{"formula": "Ge5Si10C", "sg": "P3m1", "case": "+2% biaxial strain in the (0001) plane", "xc": "GFN1-xTB (tight binding)", "V/N [Å³ per atom]": 22.0}
{"formula": "Mg4Pd3Cu", "sg": "Cmcm", "xc": "GGA-PBEsol", "V/N [Å³ per atom]": 15.5}
{"formula": "TaW6", "sg": "C2/m", "xc": "r²SCAN", "V/N [Å³ per atom]": 16.2}
{"formula": "BaSiP2O8", "sg": "C2/m", "xc": "SevenNet-0 (machine-learned potential)", "V/N [Å³ per atom]": 13.0}
{"formula": "PtNi2In4", "sg": "R-3m", "xc": "r²SCAN", "V/N [Å³ per atom]": 19.3}
{"formula": "tetragonal molybdenum digermanide", "case": "under biaxial strain of -2.4% in the (100) plane", "xc": "SG4", "V/N [Å³ per atom]": 14.3, "experiment": "unstrained MoGe2 (Pnma): volume = 15.65 Å³/atom (diffraction)"}
{"formula": "ordered Mg0.25Zn0.75S", "sg": "R3m", "xc": "PET-MAD-S 1.6 (machine-learned potential)", "V/N [Å³ per atom]": 20.3}
{"formula": "MgIn2SnN4", "sg": "Pmm2", "xc": "GGA-PBEsol", "V/N [Å³ per atom]": 14.1}
{"formula": "Nb7Ru", "sg": "Im-3m", "xc": "r²SCAN", "V/N [Å³ per atom]": 17.3}
{"formula": "Ba4AsI5", "sg": "Immm", "xc": "PET-OMAD-S (machine-learned potential)", "V/N [Å³ per atom]": 45.0}
{"formula": "Sn3Ge2Si", "sg": "P3m1", "case": "under biaxial strain of +0.75% in the (0001) plane", "xc": "MACE-MPA-0 (machine-learned potential)", "V/N [Å³ per atom]": 28.9}
{"formula": "K2ZnCoH6", "sg": "P-3m1", "xc": "GGA-PBEsol", "V/N [Å³ per atom]": 12.7}
{"formula": "C20H16", "sg": "P-1", "case": "pressurized to 1.5 GPa", "xc": "r2SCAN+D3(BJ)", "remark": "doubtful: the cell isn't fully relaxed", "V/N [Å³ per atom]": 8.2, "experiment": "C20H16 (P-1) at ambient pressure: volume = 9.36 Å³/atom (143 K, diffraction)"}
{"formula": "PbGeP2", "sg": "I-42d", "xc": "r²SCAN", "V/N [Å³ per atom]": 23.9}
{"formula": "AsTe2", "sg": "C2/m", "xc": "GGA-PBEsol", "V/N [Å³ per atom]": 27.5}
{"formula": "Sc2PdAg", "sg": "Fm-3m", "xc": "PET-OMat-S (machine-learned potential)", "V/N [Å³ per atom]": 19.2}